DFT results

When zinc-blende GeSi is calculated with DD-RSH-CAM with spin-orbit coupling, the computed electronic band gap is 0.95 eV. In experiments on Si0.5Ge0.5 (alloy, amorphous), the optical gap is 1.43 eV (film, hydrogenated a-Si,Ge:H, about 50 at.% Ge, magnetron sputtered, Tauc plot).

When Tb5Mg24 (space group I-43m) is calculated with r²SCAN, the mass density is 3.23 g cm⁻³, the energy above the convex hull of competing phases is 12 meV/atom and the total DOS at the Fermi energy is 0.60 per eV per atom.

We ran HSE06 on CIPS (InCuP2S6) (space group No. 9) and found that its computed electronic band gap is 2.61 eV.

When chalcopyrite MgSiAs2 is calculated with HSE06, the computed electronic band gap is 1.76 eV. Experiment gives it a band gap of 1.83 eV.

When Ca3Rh2Bi3 (space group Cmcm) is calculated with r²SCAN, the total magnetic moment per atom is 0.00 μB per atom.

We ran HSE06 on monoclinic UNa2Se3 (space group No. 12) and found that its computed Eg (direct) is 2.20 eV.

We ran Boltzmann equation in r²SCAN, with Si's mass set to 106.4 on rhombohedral Ca4SiO6 (space group No. 167) (temperature: 300, mass of: Si, mass: 106.4) and found that its relative coherence contribution to the lattice thermal conductivity at 300 K (BTE, r2SCAN, one element's mass changed) is 10.32 %, its Γ_4ph/Γ_total of heat-carrying phonons at 300 K (r2SCAN, BTE, mass of one element changed) is 4.3 %, its phonon mean free path at 50% cumulative lattice thermal conductivity at 300 K (BTE, r2SCAN, one element's mass changed) is 27.1 nm, its a-axis lattice thermal conductivity κ_lat at 300 K with mass substitution on one element (r2SCAN, phonon BTE) is 5.06 W/m·K, its κL along b at 300 K (r2SCAN, phonon BTE, modified mass for one element) is 5.06 W/m·K and its lattice thermal conductivity along the c axis at 300 K (BTE, r2SCAN, one element's mass modified) is 6.15 W/m·K.

When LaGaSe2 (space group Pm) is calculated with AMSET without the carriers' screening of phonons (r²SCAN's bands fitted to HSE06's, with spin-orbit coupling), the μe (AMSET, 900 K) is 19 cm² V⁻¹ s⁻¹, the n-type PF_max at 900 K calculated with AMSET is 12.7 μW/(cm K²), the S (AMSET, ne = 10¹⁹ cm⁻³, T = 900 K) is -390 uV/K, the zT_max (n-type, 900 K, assumed κ_lat) is 0.69, the second-best-axis μn at 900 K computed with AMSET is 21 cm² V⁻¹ s⁻¹ and the polar optical phonon scattering rate of electrons in the pure crystal at 900 K is 180.3 per ps.

When Gd2ZrO5 (space group Pnma) is calculated with r²SCAN, the modulus of elasticity in shear is 62 GPa and the Young's modulus is 159 GPa.

When cubic Bi2Pd3S2 (space group No. 199) is calculated with r²SCAN+rVV10, the mass density is 9.17 g cm⁻³, the energy above the convex hull of competing phases is 0 meV/atom, the cohesive energy is 3.89 eV/atom and the total DOS at the Fermi energy is 0.22 per eV per atom.

When an orthorhombic PbO(0 1 0) slab (space group No. 63) is calculated with r²SCAN+rVV10, the ionization energy is 4.59 eV.

When Zn2SnSiN4 (space group Pmn21) is calculated with HSE06, the computed electronic band gap is 2.59 eV.

We ran Meep, on r²SCAN on Sc3HfO (space group P4/mmm) and found that its polarization contrast ratio of the wire grid at a wavelength of 193 nm is 11.1 dB and its TM transmittance of the wire grid at 193 nm is 23 %.

We ran r²SCAN on tetragonal Al6TaTi (space group No. 123) and found that its computed electronic band gap is 0.00 eV.

We ran r²SCAN on red ZnP2 and found that its computed electronic band gap is 1.65 eV. In experiments on it, the band gap is 2.18 eV (single crystal, 293 K).

When Sc2InS (space group P63/mmc) (spin-orbit: if heavy) is calculated with r²SCAN, the logarithmic moment ω_log of the Eliashberg spectral function at the r2SCAN level, after any spin-orbit correction is 13.8 meV and the λ × mean-squared phonon energy from r2SCAN (SOC correction included, if any) is 147 meV².

We ran r²SCAN+rVV10 on an orthorhombic AgBa(2 1 0) slab (space group No. 62) and found that its surface energy per unit area is 0.56 J/m^2.

We ran r²SCAN on an orthorhombic Au8GeS6(1 0 0) slab (space group No. 33) and found that its ionization energy is 5.57 eV.

When half-Heusler RhZrSb is calculated with HSE06, the atomic volume is 20.5 Å^3/atom.

We ran r²SCAN+U on V4O5F7 (space group P1) and found that its formation energy from the elements is -2.77 eV/atom.

When monoclinic ScBiSe3 (space group No. 11) is calculated with Boltzmann equation in r²SCAN+rVV10, the off-diagonal share of the phonon thermal conductivity at 300 K (r2SCAN including dispersion interactions) is 6.90 %, the ratio of κL in the most conductive direction to that in the least conductive at 300 K (Boltzmann transport, r²SCAN) is 2.64, the smallest principal value of the lattice thermal conductivity tensor at 300 K from the Boltzmann transport equation with r²SCAN is 1.09 W/m·K, the mean relative phonon linewidth at 300 K (dispersion-corrected r2SCAN) is 2.6 % and the r2SCAN BTE lattice thermal conductivity at 300 K, averaged over x, y and z is 1.97 W/m·K.

When tetragonal AlCoLiF6 (space group No. 102) is calculated with r²SCAN+U, the formation energy from the elements is -3.23 eV/atom.

When inverse trirutile Cr2WO6 (space group P42/mnm) is calculated with r²SCAN+U (remark: without scattering by spins), the κph,a (300 K, r2SCAN+U BTE) is 25.92 W/m·K, the r2SCAN+U phonon thermal conductivity in the b direction at 300 K from the Boltzmann transport equation is 25.92 W/m·K, the lattice thermal conductivity along the c axis at 300 K (BTE, r2SCAN+U) is 28.15 W/m·K, the largest principal value of the r2SCAN+U BTE lattice thermal conductivity tensor at 300 K is 28.15 W/m·K and the average κL at 300 K without isotope scattering (r2SCAN+U, phonon BTE) is 27.03 W/m·K.

When monoclinic CdSbS2Br (space group No. 12) is calculated with AMSET without the carriers' screening of phonons (r²SCAN's bands fitted to HSE06's, with spin-orbit coupling), the AMSET-calculated hole mobility μh at 600 K is 2 cm² V⁻¹ s⁻¹, the maximum p-type power factor at 600 K from AMSET is 4.3 μW/(cm K²), the Seebeck coefficient calculated with AMSET at 600 K and a hole concentration of 10¹⁹ cm⁻³ is 515 uV/K, the maximum p-type thermoelectric figure of merit at 600 K (assumed κL) is 0.22, the AMSET-calculated p-type mobility at 600 K along the axis with the second-highest mobility is 1 cm² V⁻¹ s⁻¹ and the hole POP scattering rate at 600 K (undoped crystal) is 645.6 per ps.